Computed values

formula & space group & case & measured & functional & remark & theoretical E$_{g}$ [eV] \\
\hline
MgCdZnS$_{3}$ & R3m & uniaxial strain ε = -1% along [11-20] & - & HSE06 hybrid DFT & - & 2.86 \\
CuAl$_{4}$Si & R-3m & constrained to the PtAl$_{4}$Si lattice & - & GGA-PBEsol & - & 0.00 \\
GaAl4N5 & I4/m & at 4 GPa & - & DFT-LDA & - & 3.37 \\
LiAlS$_{2}$ & P-4m2 & - & - & WC & - & 3.08 \\
Mg$_{2}$Hg$_{4}$Se$_{5}$S & Cm & - & - & HSE06 hybrid DFT & - & 1.16 \\
ScInAlN3 & P3m1 & at 2 GPa & - & HSE06 hybrid DFT & - & 2.88 \\
Zr$_{3}$Cu$_{4}$Ge$_{2}$ & P-62m & - & - & MS-B86bl & - & 0.00 \\
MgCd$_{2}$Zn$_{2}$O$_{5}$ & R3m & +1% biaxial strain parallel to (10-10) & - & HSE06 hybrid DFT & - & 1.74 \\
Na2YSbTe4 & P2/m & - & - & GW (G0W0@r2SCAN) & - & 1.59 \\
ZnAl2GeO6 & R3 & - & - & HSE06 hybrid DFT & - & 5.55 \\
MgScNO & P4/mmm & 12 GPa & - & HSE06 hybrid DFT & - & 1.92 \\
NbSiAs & P4/nmm & -3% biaxial strain parallel to (110) & unstrained NbSiAs (PbFCl type, P4/nmm): band gap 0 eV (a metal, no gap) & PBEsol+DMFT & - & 0.00 \\
cinnabar (HgS) & P3221 & +0.75% shear strain between [0001] and [1-100] & unstrained HgS (cinnabar (alpha), P3121): band gap 2.1 eV (direct) & HISS & - & 3.00 \\
ZnSnSSe & Cm & - & - & HSE06 hybrid DFT & - & 1.89 \\
Hf$_{2}$TiC$_{2}$ & R-3m & - & - & HSEsol & - & 0.00 \\
ZnHfSiO$_{5}$ & C2/c & - & - & HSE06 hybrid DFT & - & 5.54 \\
Cu2HgTiSSe3 & Cm & - & - & HSE06 hybrid DFT & - & 1.02 \\
BaSn$_{2}$O$_{3}$ & C2/c & shear strain of +1.5% between the [001] and [010] directions & - & HSE06 hybrid DFT & - & 1.71 \\
Ga$_{3}$N$_{2}$As & P3m1 & -1% biaxial strain parallel to (10-10) & - & r2SCAN meta-GGA & - & 0.00 \\
InGaZnO4 & R3m & +1.5% uniaxial strain along [1-100] & unstrained InGaZnO4 (R-3m): band gap 3.27 eV (powder, optical gap) & HSE06 hybrid DFT & - & 2.96 \\
HgSn$_{2}$Se$_{2}$Te & P3m1 & constrained to the PbSn$_{2}$Se$_{2}$Te lattice & - & HSE06 hybrid DFT & doubtful: a control may not isolate what it is meant to, or may not be quite as described & 0.42 \\
Nb$_{2}$TiMo & Fm-3m & constrained to the Nb$_{2}$WMo lattice & - & rSCAN & - & 0.00 \\
BaPdAgZn & R3m & - & - & WC & - & 0.00 \\
In$_{3}$GaS$_{2}$Se$_{4}$ & Cm & - & - & r2SCAN meta-GGA & - & 1.81 \\
Zn$_{5}$S$_{3}$SeTe & R3m & biaxially strained by +3% in the (10-10) plane, cell otherwise fixed & - & HSE12s & - & 0.88 \\
weberite-type La$_{3}$TaO$_{7}$ & - & uniaxial strain ε = +0.5% along [100] & unstrained La3TaO7 (orthorhombic weberite, Cmcm): band gap 4.6 eV & AM05 & - & 3.48 \\
inverse spinel Mg$_{2}$SnO$_{4}$ & Imma & - & - & HSE06 hybrid DFT & - & 4.48 \\
YCu$_{2}$Al & R-3m & - & - & HSE06 hybrid DFT & - & 0.00 \\
VO$_{2}$ & P6$_{3}$mc & - & VO2 (monoclinic M1, P21/c): band gap 0.7 eV (approximate, insulating phase below 68 C) & HSE06+D3(BJ) & doubtful & 1.12 \\
4H hexagonal Ag & - & uniaxial strain ε = +1.2% along [11-20] & unstrained Ag (phase not stated): band gap 0 eV (a metal, no gap) & TM & - & 0.00 \\
Sr$_{2}$PtTeO$_{6}$ & C2/m & - & - & HSE06 hybrid DFT & - & 3.24 \\
Li2ThGeSeS3 & Pm & - & - & DD-r2SCANH & - & 2.18 \\